{"compound": "Pt4Zn", "space_group": "I4/m, #87", "method": "r²SCAN", "remark": "without LO-TO splitting", "top optical phonon [cm⁻¹]": 170}
{"compound": "Cd2B", "space_group": "P-3m1, #164", "system": "cell parameters taken from Mg2B", "method": "r²SCAN", "remark": "without LO-TO splitting", "top optical phonon [cm⁻¹]": 600}
{"compound": "AgCu2In", "space_group": "Ama2, #40", "method": "PBEsol", "remark": "without LO-TO splitting", "top optical phonon [cm⁻¹]": 201}
{"compound": "TiInSi", "space_group": "Cmcm", "method": "PET-OMAD-S (machine-learned potential)", "remark": "without LO-TO splitting", "top optical phonon [cm⁻¹]": 331}
{"compound": "ZnIn2TiO6", "space_group": "R3", "system": "-1.5% uniaxial strain along [0001]", "method": "PBEsol", "remark": "without LO-TO splitting", "top optical phonon [cm⁻¹]": 664}
{"compound": "Hf4RhIn", "space_group": "P4/mmm, #123", "system": "ε_biax = +1.2% in the (001) plane", "method": "r²SCAN", "remark": "without LO-TO splitting", "top optical phonon [cm⁻¹]": 172}
{"compound": "wurtzite SiC", "system": "ε_biax = +0.75% in the (11-20) plane", "method": "r²SCAN", "remark": "without LO-TO splitting", "top optical phonon [cm⁻¹]": 832, "experiment": "unstrained SiC (3-layer polytype, F-43m): highest zone-centre phonon = 795 cm⁻¹ (Raman)"}
{"compound": "TaNbC2", "space_group": "P-6, #174", "method": "PET-MAD-S 1.6 (machine-learned potential)", "remark": "without LO-TO splitting", "top optical phonon [cm⁻¹]": 757}
{"compound": "Ca2InO3Cl", "space_group": "P4/nmm, #129", "method": "r²SCAN", "remark": "without LO-TO splitting", "top optical phonon [cm⁻¹]": 697}
{"compound": "TaRuPtPd", "space_group": "Pmmm", "method": "PET-MAD-S 1.6 (machine-learned potential)", "remark": "without LO-TO splitting", "top optical phonon [cm⁻¹]": 211}
{"compound": "Ba2Ag2CoO2Se2", "space_group": "I4/mmm, #139", "method": "PET-OMat-S (machine-learned potential)", "remark": "without LO-TO splitting", "top optical phonon [cm⁻¹]": 351}
{"compound": "Pb2LaTaO6", "space_group": "R-3", "method": "CAM-B3LYP", "remark": "without LO-TO splitting", "top optical phonon [cm⁻¹]": 782}
{"compound": "ScGaTe3", "space_group": "Cmc2_1, #36", "method": "rVV10", "remark": "without LO-TO splitting", "top optical phonon [cm⁻¹]": 230}
{"compound": "AlInWO6", "space_group": "P312, #149", "system": "ε_biax = -2% in the (10-10) plane", "method": "PBEsol", "remark": "without LO-TO splitting", "top optical phonon [cm⁻¹]": 858}
{"compound": "Ca2Pt2Ga", "space_group": "Immm, #71", "method": "HSE06", "remark": "without LO-TO splitting", "top optical phonon [cm⁻¹]": 223}
{"compound": "L10 TiAl", "method": "MACE-MPA-0 (machine-learned potential)", "remark": "without LO-TO splitting", "top optical phonon [cm⁻¹]": 290}